{"compound": "LuSF", "space_group": "R-3m", "method": "HSE", "net spin moment [μB per atom]": 0.00}
{"compound": "Dy2Ba3O5Cl2", "space_group": "I4/mmm", "method": "r²SCAN", "ΔEf [eV atom⁻¹]": -3.34}
{"compound": "ZrLaSi", "space_group": "I4/mmm", "method": "r²SCAN+rVV10", "net spin moment [μB per atom]": 0.51}
{"compound": "2H-ScCuO2", "expt.": "volume = 12.77 Å³/atom (50 K, diffraction)", "method": "HSE", "V/N [Å³ per atom]": 12.8}
{"compound": "Ni5GeTe2", "space_group": "I4/mmm", "method": "r²SCAN+rVV10", "D_calc [g cm⁻³]": 8.10, "energy above the convex hull of competing phases [meV atom⁻¹]": -18, "cohesive energy (E_coh) [eV atom⁻¹]": 4.46, "DOS(EF) [per eV per atom]": 0.49}
{"compound": "ScRb3As2", "space_group": "Ibam", "system": "(100) surface plane", "method": "r²SCAN+rVV10", "valence band maximum below the vacuum level [eV]": 1.75}
{"compound": "SnSe doped to 10^17.5 cm⁻³ with sodium and grown at 520 °C with the anion chemical potential a fraction 1 of the way from the anion-poor to the anion-rich limit", "method": "Our DFT code (r²SCAN)", "base-10 logarithm of the hole concentration per cm³": 20.05, "thermal ionisation energy of the acceptor [eV]": 0.00104, "base-10 logarithm of the compensating charge per cubic centimeter": 13.8, "supersaturation expressed as a chemical potential difference [eV]": -0.560}
{"compound": "PdAu2TiO6", "space_group": "C2/m", "method": "DD-r²SCANH with spin-orbit coupling", "calculated band gap Eg [eV]": 2.71}
{"compound": "AlPdAcSi2", "space_group": "I4mm", "system": "(100) surface plane", "method": "r²SCAN", "vacuum work function [eV]": 3.68}
{"compound": "Ca26PoS27", "space_group": "I4/mmm", "method": "r²SCAN", "net spin moment [μB per atom]": 0.00}
{"compound": "PbPtK2", "space_group": "Cmcm", "system": "(100) surface plane", "method": "r²SCAN+rVV10", "vacuum work function [eV]": 1.89}
{"compound": "K2SiS3", "space_group": "C2/m", "method": "HSE", "calculated direct band gap [eV]": 3.88}
{"compound": "Ag(111), 150 °C", "method": "Our DFT code (PBE)", "center of the d band [eV]": -3.95, "E_exch with layer 2 (minimum) [eV]": 0.00, "adsorption energy per adsorbed CO [eV]": -0.191, "frequency of the M–CO stretching mode for atop-bound CO [cm-1]": 214, "CO surface coverage [ML]": 0.00}
{"compound": "AlIn3PAs3 on AlGaAsSb at +0.7% strain, cation first", "method": "GGA-PBEsol", "magnitude of the barrier strain [%]": 0.178}
{"compound": "RhSeF", "space_group": "C2/m", "method": "r²SCAN+rVV10", "ΔEf [eV atom⁻¹]": -1.11}
{"compound": "doped GaIn3P4 (2.2e16 cm⁻³, 1.4 µm thick)", "method": "PBE phonon scattering with HSE06-matched bands in an energy-diffusion equation", "electron drift velocity vd at breakdown [10⁷ cm/s]": 0.529}
{"compound": "Ga2ZnRuNi2", "space_group": "P4/mmm", "method": "r²SCAN", "D_calc [g cm⁻³]": 9.47, "energy above the convex hull of competing phases [meV atom⁻¹]": 20, "cohesive energy (E_coh) [eV atom⁻¹]": 4.13, "DOS(EF) [per eV per atom]": 0.35}
{"compound": "NiThSi", "space_group": "I4_1md", "system": "(101) surface plane, spin polarization neglected", "method": "r²SCAN+rVV10", "surface energy σ [J/m2]": 1.98}
{"compound": "Rh2GdB2C", "space_group": "I4/mmm", "system": "substrate: Fe(001)", "method": "r²SCAN", "lattice mismatch strain with Fe(001) at the best simple match [%]": 7.0, "lattice mismatch strain on Fe(001) (best symmetry-preserving match) [%]": 7.0, "ε_misfit for the best simple lattice match to Fe(001) without symmetry breaking [%]": 7.0, "minimum matching area on Fe(001) within 2% lattice mismatch [Å²]": 74}
{"compound": "Fe3Mg4Ca4H22", "space_group": "P-43m", "method": "HSE", "calculated direct band gap [eV]": 3.82}
{"compound": "wurtzite GaP", "space_group": "P63mc", "system": "(10-10) surface", "expt.": "GaP (F-43m): ionisation energy = 5.86 eV, electron affinity = 4 eV (300 K)", "method": "band alignment in G0W0 (on r²SCAN's bands)", "ionization energy (G0W0) [eV]": 6.04, "G0W0 electron affinity of the most stable surface [eV]": 3.68}
{"compound": "Hf5ScAs6Se12", "space_group": "P31m", "method": "r²SCAN", "V/N [Å³ per atom]": 25.7}
{"compound": "AgPtAc2", "space_group": "Pmc2_1", "system": "(010) surface plane", "method": "RPBE", "ΔE_H (RPBE) [eV]": -0.29, "RPBE-calculated adsorption energy E_ads for CO [eV]": -0.76, "difference in adsorption energy (H minus CO) calculated with the RPBE functional [eV]": 0.47}
{"compound": "C in Al10Ga26N36", "method": "VASP (PBE)", "defect level above the VBM [eV]": 0.5734, "decimal logarithm of the coefficient of hole capture [cm³/s]": -5.47, "temperature position of the DLTS peak [K]": 248, "electron radiative capture coefficient [10⁻¹³ cm³/s]": 1.21}
{"compound": "LiPbIO6", "space_group": "P312", "method": "r²SCAN+rVV10", "D_calc [g cm⁻³]": 6.30, "energy above the convex hull of competing phases [meV atom⁻¹]": 108, "cohesive energy (E_coh) [eV atom⁻¹]": 3.43}
{"compound": "Rh2Ge3O10", "space_group": "C2/m", "method": "r²SCAN", "D_calc [g cm⁻³]": 6.42, "energy above the convex hull of competing phases [meV atom⁻¹]": 82, "cohesive energy (E_coh) [eV atom⁻¹]": 4.79}
{"compound": "beta-Zn2P2O7", "space_group": "C2/m", "method": "evGW0 from r²SCAN", "minimum direct band gap (evGW0) [eV]": 8.17}
{"compound": "LuTeBr", "space_group": "Pmmn", "method": "an optimally tuned hybrid (PBE-based)", "tuned SR EXX fraction [%]": 32.7, "Wannier function spread (tuning orbital) [Å²]": 3.34}
{"compound": "Ru2EuCP", "space_group": "Cmcm", "method": "r²SCAN", "V/N [Å³ per atom]": 15.0}
{"compound": "gamma-La", "system": "spin polarization neglected", "expt.": "La (P63/mmc): cohesive energy = 431 kJ/mol, or 4.47 eV per atom (atomisation enthalpy); La (γ, Im-3m): density = 5.97 g/cm³ (higher allotrope, not at 20 C)", "method": "r²SCAN", "D_calc [g cm⁻³]": 6.02, "cohesive energy (E_coh) [eV atom⁻¹]": 3.81, "DOS(EF) [per eV per atom]": 3.514}
{"compound": "ZrPbF6", "space_group": "Cmme", "method": "r²SCAN", "calculated band gap Eg [eV]": 5.62}
{"compound": "InNi2La", "space_group": "Pmma", "method": "r²SCAN", "V/N [Å³ per atom]": 19.3}